Calculated properties

Formula, Space group, Method, Remark, Result, expt.
yttrium iron oxide (YFe2O4), "P2/m, monoclinic", r²SCAN+U, -, largest atom-resolved magnetic moment 3.86 Bohr magnetons; saturation magnetisation μ_0M_s 0.00 T; energy of the lowest non-ferromagnetic order relative to the ferromagnetic state -65 meV per magnetic atom, -
strontium copper fluoride (SrCuF5), "C2/c, monoclinic", DFT-r2SCAN, -, largest atom-resolved magnetic moment 1.19 Bohr magnetons; saturation magnetisation μ_0M_s 0.00 T; energy of the lowest non-ferromagnetic order relative to the ferromagnetic state -110 meV per magnetic atom, -
sodium scandium iodide (NaSc2I6), "P3, trigonal", r²SCAN+rVV10, -, largest atom-resolved magnetic moment 0.30 Bohr magnetons; saturation magnetisation μ_0M_s 0.00 T; energy of the lowest non-ferromagnetic order relative to the ferromagnetic state -26 meV per magnetic atom, -
sodium chromium chloride (Na3CrCl6), "P-31c, trigonal", r²SCAN+U, the magnetic order is undecided, largest atom-resolved magnetic moment 2.76 Bohr magnetons; saturation magnetisation μ_0M_s 0.14 T; energy of the lowest non-ferromagnetic order relative to the ferromagnetic state 0.0 meV per magnetic atom, -
rubidium cobalt oxide (Rb3Co2O5), "Cm, monoclinic", r²SCAN+U, the magnetic order is undecided, largest atom-resolved magnetic moment 2.87 Bohr magnetons; saturation magnetisation μ_0M_s 0.05 T; energy of the lowest non-ferromagnetic order relative to the ferromagnetic state -276.3 meV per magnetic atom, -
strontium chromium selenide (Sr4CrSe5), "P2_1/m, monoclinic", r²SCAN+rVV10, -, largest atom-resolved magnetic moment 3.39 Bohr magnetons; saturation magnetisation μ_0M_s 0.00 T; energy of the lowest non-ferromagnetic order relative to the ferromagnetic state -20.7 meV per magnetic atom, -
trigonal Bi2MnSe4, -, r²SCAN+rVV10, -, largest atom-resolved magnetic moment 4.44 Bohr magnetons; saturation magnetisation μ_0M_s 0.00 T; energy of the lowest non-ferromagnetic order relative to the ferromagnetic state -1 meV per magnetic atom, "Bi2MnSe4 (C2/m): ordered moment 3.45 μB (single crystal, for Mn, 4.2 K, single-crystal neutron diffraction)"
thorium iron bromide (ThFe2Br), "P-3m1, trigonal", r²SCAN+rVV10, the magnetic order is undecided, largest atom-resolved magnetic moment 2.75 Bohr magnetons; saturation magnetisation μ_0M_s 0.53 T; magnitude of the spin polarisation P at the Fermi energy 35 %; energy of the lowest non-ferromagnetic order relative to the ferromagnetic state 0.0 meV per magnetic atom, -
Ba3NiTa2O9, P-3m1, r²SCAN+U, -, largest atom-resolved magnetic moment 1.74 Bohr magnetons; saturation magnetisation μ_0M_s 0.00 T; energy of the lowest non-ferromagnetic order relative to the ferromagnetic state -1 meV per magnetic atom, -
magnesium iron chromium oxide (Mg3Fe9Cr4O24), "P1, triclinic", DFT-r2SCAN, -, largest atom-resolved magnetic moment 3.71 Bohr magnetons; saturation magnetisation μ_0M_s 0.00 T; energy of the lowest non-ferromagnetic order relative to the ferromagnetic state -209 meV per magnetic atom, -
bismuth manganese selenide (Bi2Mn2Se5), "R-3m, rhombohedral", DFT-r2SCAN, -, largest atom-resolved magnetic moment 4.18 Bohr magnetons; saturation magnetisation μ_0M_s 0.00 T; energy of the lowest non-ferromagnetic order relative to the ferromagnetic state -256 meV per magnetic atom, -
silver cobalt fluoride (Ag3CoF6), "C2/m, monoclinic", r²SCAN+U, -, largest atom-resolved magnetic moment 3.12 Bohr magnetons; saturation magnetisation μ_0M_s 0.00 T; energy of the lowest non-ferromagnetic order relative to the ferromagnetic state -2.4 meV per magnetic atom, -